First-principles data

| Formula | Space group | experiment | Functional | Volume per atom [Å³ per atom] |
|---|---|---|---|---|
| silicon carbide | I2₁2₁2₁, orthorhombic | SiC (R3m): volume = 10.35 Å³/atom (diffraction) | LDA | 10.6 |
| LiSrP | Cmcm, orthorhombic | - | PET-OMAD-S (machine-learned potential) | 21.5 |
| AgCu₂GaO₄ | I4̄2m, tetragonal | - | HISS | 11.6 |
| Ba₂NiGe | R3m, rhombohedral | - | HSE12 | 37.2 |